Calculated properties

Ti3VN2 (Imma)
functional: DFT-PBEsol
electronic DOS in a window of about ±0.4 eV centered on the Fermi energy: 0.583 states/eV per atom

Ca5B3O9F (Cm), +6.75% [100]/[010] shear strain
functional: LAK
onset energy of strong light absorption (abs. coeff. 10/μm): 6.850 eV
reflectivity R(λ = 589 nm): 6.527 %
n at 589 nm: 1.686
589 nm extinction coefficient: 0.000
n at 193 nm: 2.041
193 nm extinction coefficient: 0.089

Y2Mo2O7 (Fd-3m), at 10 GPa
functional: DFT-r2SCAN
net magnetic moment μ: 0.4 μ_B/atom

L10 FeNi, -1.2% axial strain in the [001] direction
functional: WC
net magnetic moment μ: 1.6 μ_B/atom
lab value: unstrained Fe0.5Ni0.5 (alloy, Fm-3m): saturation moment per atom = 1.69 μB (experimental value quoted from Swartzendruber et al.)